Simulation summary

Task: estimate the GGA-PBEsol result for rhombohedral BiNaS2 (R-3m).
Answer: V/N 23.4 Å^3/atom

Task: estimate the LAK result for tetragonal AgRb2SbI6 (P4/mmm).
Answer: V/N 46.0 Å^3/atom

Task: estimate the GGA-PBEsol result for tetragonal AlScTl2F8 (I4/mmm).
Answer: V/N 15.6 Å^3/atom

Task: estimate the GGA-PBE result for Ca4PSbI2 (C2/m).
Answer: V/N 32.8 Å^3/atom

Task: estimate the PET-OMat-S (machine-learned potential) result for LiFe6SiGe3 (R3m).
Answer: V/N 12.6 Å^3/atom

Task: estimate the PET-OMat-S (machine-learned potential) result for AlGa3As4 (Pm-3m).
Answer: V/N 19.3 Å^3/atom

Q: What does MACE-MPA-0 (machine-learned potential) give for Na2SO4-V?
A: The V/N is 13.3 Å^3/atom.
In experiments on Na2SO4 (Fddd), the volume is 12.67 Å³/atom (diffraction).

Q: What does GGA-PBE give for orthorhombic PtSi (Pnma)?
A: The V/N is 15.4 Å^3/atom.
In the lab, it shows a volume of 14.79 Å³/atom (diffraction).